First-principles data

We ran DFT-LDA on Ca2Si2S3Te3 [C2/m] (remark: without LO-TO splitting) and found that its highest phonon wavenumber at q = 0 (without LO–TO splitting) is 480 cm^-1.
We ran DFT (PBE) on rock-salt LaSb [Fm-3m] (remark: without LO-TO splitting) and found that its highest phonon wavenumber at q = 0 (without LO–TO splitting) is 123 cm^-1.
We ran SevenNet-l3i5+D3(BJ) (machine-learned potential) on indium aluminum nitride (In2AlN3) [Imm2] (-2.4% uniaxial strain along [001]) (remark: without LO-TO splitting) and found that its highest phonon wavenumber at q = 0 (without LO–TO splitting) is 681 cm^-1.
When Ru2GeSi [Pmn2_1] is calculated with PET-OMat-S (machine-learned potential) (remark: without LO-TO splitting), the highest phonon wavenumber at q = 0 (without LO–TO splitting) is 384 cm^-1.
When Si2N2O [Cmc21] (+2.4% uniaxial strain along [010], other dimensions held) is calculated with DFT (PBE) (remark: without LO-TO splitting), the highest phonon wavenumber at q = 0 (without LO–TO splitting) is 1033 cm^-1.
We ran PET-OMat-S (machine-learned potential) on palladium cobalt nickel oxide (Pd2CoNiO4) [P2/m] (remark: without LO-TO splitting) and found that its highest phonon wavenumber at q = 0 (without LO–TO splitting) is 649 cm^-1.
We ran r2SCAN meta-GGA on B2 AuZn (remark: without LO-TO splitting) and found that its highest phonon wavenumber at q = 0 (without LO–TO splitting) is 136 cm^-1.
When hafnium titanium vanadium oxide (Hf2TiVO8) [P2] is calculated with MACE-MPA-0 (machine-learned potential) (remark: without LO-TO splitting), the highest phonon wavenumber at q = 0 (without LO–TO splitting) is 736 cm^-1.
When Fe4CSi3 [R3] is calculated with MACE-MPA-0 (machine-learned potential) (remark: without LO-TO splitting), the highest phonon wavenumber at q = 0 (without LO–TO splitting) is 495 cm^-1.
We ran DFT-LDA on scandium aluminum arsenide (ScAlAs2) [P3m1] (remark: without LO-TO splitting) and found that its highest phonon wavenumber at q = 0 (without LO–TO splitting) is 331 cm^-1.
When A15 V3Si [Pm-3n] is calculated with PET-OMat-S (machine-learned potential) (remark: without LO-TO splitting), the highest phonon wavenumber at q = 0 (without LO–TO splitting) is 337 cm^-1.
When MoSSe [P6_3mc] (+0.8% uniaxial strain along [1-100]) is calculated with DFT-LDA (remark: without LO-TO splitting), the highest phonon wavenumber at q = 0 (without LO–TO splitting) is 446 cm^-1. In the lab, MoSSe (Janus 2H-type monolayer, P3m1) shows a highest zone-centre phonon of 441 cm⁻¹ (monolayer, 298 K, Raman).